Simulation summary

Formula	Symmetry	System	Theory	Remark	Result	observed
ScTe	P63/mmc	-0.75% biaxial strain in the (10-10) plane	HSE	-	V/N 24.8 A^3/atom	unstrained ScTe (P63/mmc): volume = 24.71 Å³/atom (293 K, diffraction)
Ti3B2O	C2/c	-	r²SCAN	-	formation energy -1.37 eV/atom	-
TaHf7N4	P3m1	-1.6% biaxial strain in the (0001) plane	r²SCAN+rVV10+SOC	-	computed E_gap 0.00 eV	-
PtTi7	Fm-3m	-	HSE	doubtful: it includes the strain energy of another functional's geometry	formation energy -0.13 eV/atom	-
As6GaSc5	P4/mmm	-	r²SCAN	-	V/N 20.6 A^3/atom	-
nickel monoxide (NiO)	R3m	-	vdW-DF-cx	-	computed E_gap 0.00 eV	NiO (NaCl type, Fm-3m): band gap = 4.0 eV (approximate experimental value)
AlYZn	P63/mmc	-3.6% biaxial strain in the (0001) plane, other dimensions held	GGA-PBEsol	-	ΔE vs. the undeformed cell 39.21 meV atom⁻¹; average in-plane stress (tensile positive) -9.187 GPa	-
TaAuGa2	P4/mmm	-	HSE	-	computed E_gap 0.00 eV	-